First-principles data

formula, symmetry, case, theory, remark, result, measured
Sr2HfGeO6, Fm-3m, P = 5 GPa, LDA, -, incompressibility 224 GPa, -
TaCr2, P63/mmc, -, PET-OMAD-S (machine-learned potential), -, average volume per atom 13.4 Å³/atom, volume = 14.11 Å³/atom (diffraction)
Ba2ZrTiO6, Pmm2, "-3% (001) biaxial strain, out-of-plane dimension fixed", rigid-ion Morse (force field), doubtful, energy difference ΔE with respect to the unstrained lattice 36.22 meV per atom; half-trace of the in-plane stress tensor (compression negative) -15.27 GPa, -
hexagonal FeNiGe, -, -, LDA (VWN), -, net magnetic moment μ 0.72 μB per atom, -
indium metal (In), Pm-3m, -, r2SCAN, -, average volume per atom 28.3 Å³/atom, In (I4/mmm): volume = 26.14 Å³/atom (diffraction)
CdZnSe2, P3m1, -, PBEsol+D3(BJ)+SOC, -, hole effective mass (harmonic mean over directions) 0.161 m_0, -
LiGaF4, P-43m, -, PBEsol, -, enthalpy of formation -2.66 eV atom⁻¹, -
ordered Al0.5Ga0.5As, Pmn21, -, PBE, -, average volume per atom 24.1 Å³/atom, -